DFT results

When the (100) face of layered perovskite O4Sr2Ti (7.7 Å film) is calculated with HISS, the theoretical bandgap energy is 4.35 eV. Measurements on bulk O4Sr2Ti (I4/mmm) find a band gap of 3.52 eV (powder, 295 K, diffuse reflectance).
When the (100) surface of AgInS2 (space group Pna21) (10.5 Å film) is calculated with r2SCAN+D4, the VBM depth below vacuum is 5.91 eV.